Ag4SiCO6 [Pm] / OFR2 / 50th-percentile optical transition energy 5.694 eV
Sc2FeZn4Ge2 [I4/mmm], spins alternating (110) planes / DFT (PBEsol) / D(E) averaged from about 0.4 eV below to about 0.4 eV above EF 0.544 states/eV per atom / max. atomic spin moment ms 1.934 Bohr magnetons
BaSbAs [P2_1/m], -0.5% uniaxial strain along [001] / DFT (r2SCAN) (remark: doubtful) / D(E) averaged from about 0.2 eV below to about 0.2 eV above EF 0.292 states/eV per atom
La3Rh4Ge4 [Immm], +1.5% biaxial strain in the (001) plane / DFT (r2SCAN) / unit cell dimension a 4.255 Å / lattice parameter b 4.309 Å / c 24.99 Å / crystallographic density Dx 8.110 g cm⁻³ / nearest-neighbor distance averaged over all atoms 2.678 Å / shortest Ge–neighbor distance in the first coordination shell 2.469 Å [observed: La3Rh4Ge4 (Immm): a = 4.175, b = 4.241, c = 25.234 Å (X-ray diffraction, on the paper's own axes); unstrained La3Rh4Ge4 (U3Ni4Si4 type, Immm): density = 8.32 g/cm³]
Mo3S4Se2 [Cm], +3% biaxial strain in the (001) plane / HSE06+D3 / unit cell dimension a 16.12 Å / lattice parameter b 3.274 Å / c 7.180 Å / crystallographic density Dx 5.566 g cm⁻³ / nearest-neighbor distance averaged over all atoms 2.400 Å / shortest Mo–neighbor distance in the first coordination shell 2.364 Å
GeS2 [P42/nmc] / r2SCAN50 / calculated minimum vertical band gap 5.234 eV
MgZr3Ir2NiIn2 [Amm2] / DFT (PBEsol) / incompressibility 145 GPa
W2Mo2NbCrC6 [Cm], -3.6% biaxial strain in the (001) plane / DFT (r2SCAN) / unit cell dimension a 5.610 Å / lattice parameter b 5.414 Å / c 7.854 Å / crystallographic density Dx 10.99 g cm⁻³ / nearest-neighbor distance averaged over all atoms 2.126 Å / shortest W–neighbor distance in the first coordination shell 2.139 Å